Calculated properties

A random alloy of GaSe0.104S0.896 (space group No. 194) was studied in r2SCAN+rVV10, where its enthalpy of formation equals -0.76 eV/atom.
As measured, Ti2Cu (I4/mmm) has a formation enthalpy of -24.6 kJ/mol, or -0.08499 eV/atom (calorimetry). Within r2SCAN meta-GGA, Ti2Cu (space group No. 139) is found to have an enthalpy of formation of -0.12 eV/atom.
Within r2SCAN meta-GGA, ordered ZnTe0.2Se0.8 (space group No. 160) is found to have an enthalpy of formation of -0.78 eV/atom.
Within r2SCAN meta-GGA, a random alloy of W0.75Cr0.25 (space group Im-3m) is found to have an enthalpy of formation of 0.13 eV/atom.
LaBiOSe2 (space group No. 129) was studied in r2SCAN+rVV10, where its enthalpy of formation equals -1.94 eV/atom.
LaTa7O19 (lanthanum heptatantalate) (space group No. 188) was studied in r2SCAN meta-GGA, where its enthalpy of formation equals -3.21 eV/atom.
A random alloy of Ti1.5Zr1.5Si (space group No. 86) was studied in r2SCAN meta-GGA, where its enthalpy of formation equals -0.51 eV/atom.
In the lab, VN (Fm-3m) shows a formation enthalpy of -52 kcal/mol, or -1.13 eV/atom (298 K). rock-salt vanadium mononitride was studied in r2SCAN meta-GGA, where its enthalpy of formation equals -1.22 eV/atom.
Within r2SCAN+rVV10, InAt2 (space group Pnna) is found to have an enthalpy of formation of -0.41 eV/atom.
A random alloy of ZnSn0.875Si0.125P2 (space group No. 122) was studied in r2SCAN meta-GGA, where its enthalpy of formation equals -0.28 eV/atom.
Within r2SCAN meta-GGA, a random alloy of Cd0.75Mg0.25SiAs2 (space group No. 122) is found to have an enthalpy of formation of -0.26 eV/atom.
Within r2SCAN meta-GGA, a random alloy of Lu0.375Sc0.625VO4 (space group I41/amd) is found to have an enthalpy of formation of -3.17 eV/atom.